Formula  Symmetry  Case  Functional  V/N [Å³/atom]  lab value
YSi2  P6/mmm  -1% uniaxial strain along [0001]  DFT-PBEsol  18.5  unstrained YSi2 (P6/mmm): volume = 17.53 Å³/atom (diffraction)
CsLiHgTe$_2$  I$\bar{4}$m2, No. 119  -  LC-ωPBE  32.9  -
CaMnF$_6$  C2/m, No. 12  -  DFT-r2SCAN  15.0  -
Na$_2$PdBr$_6$  R$\bar{3}$, No. 148  -  PET-MAD-S 1.6+D3(BJ) (machine-learned potential)  26.8  -
TaCr$_2$B$_4$  Immm, No. 71  -  DFT-PBEsol  8.6  -
FePd$_2$Pt$_5$  I4/mmm, No. 139  at 1.5 GPa  DFT-PBEsol  14.4  -
V6SnSi  Pm-3  -  MS-PBEl  14.0  -
KSnTa2O6  Fm-3m  -  DFT-PBEsol  12.9  -
3C-SiC  F$\bar{4}$3m, No. 216  -  DFT-r2SCAN  10.3  volume = 10.35 Å³/atom (diffraction)
Pt$_5$NiGe$_3$  Amm2, No. 38  at 3 GPa  SevenNet-l3i5 (machine-learned potential)  15.0  -
Sc3C2  R-3m  at 10 GPa  DFT-r2SCAN  15.1  -
BaMgAg$_2$V$_2$O$_8$  P$\bar{3}$, No. 147  +0.8% uniaxial strain along [0001]  DFT-r2SCAN  13.6  -
Hf8Ru3Pd  P4/mmm  -  DFT-r2SCAN  18.7  -
NaCrTe$_2$  R$\bar{3}$m, No. 166  -  DFT-HSE06  31.6  -
HfNi$_2$Al$_5$  I4/mmm, No. 139  -1.5% biaxial strain in the (001) plane  CHGNet 0.3.0 (machine-learned potential)  14.5  -
Cs$_2$Rb$_2$KCuSb$_2$  R$\bar{3}$m, No. 166  +1% biaxial strain in the (10-10) plane  DFT-r2SCAN  41.7  -
ordered Mg$_{0.5}$Cd$_{0.5}$S  P4/mmm, No. 123  -  r²SCAN+D4  18.9  -
HgZn3S2Se2  Pmm2  -  DFT-r2SCAN  22.6  -
ZrPdSb  Pnma, No. 62  -  DFT-HSE06  19.5  volume = 19.17 Å³/atom (diffraction)
Fe$_2$PtAlC  P4/mmm, No. 123  -  PET-OMat-S (machine-learned potential)  11.9  -
Sn$_4$S$_5$Se$_2$Te  P3m1, No. 156  -2.25% uniaxial strain along [11-20]  r²SCAN+D3(BJ)  24.6  -
ZrTa$_2$Mo$_2$C$_5$  C2/m, No. 12  +2% biaxial strain in the (100) plane  DFT-PBEsol  11.3  -
LuInH$_4$F$_2$  I4/mmm, No. 139  -  DFT-PBEsol  16.6  -
HfZrNi$_2$Au$_2$Al$_2$  P3m1, No. 156  -  MS-PBEl  16.3  -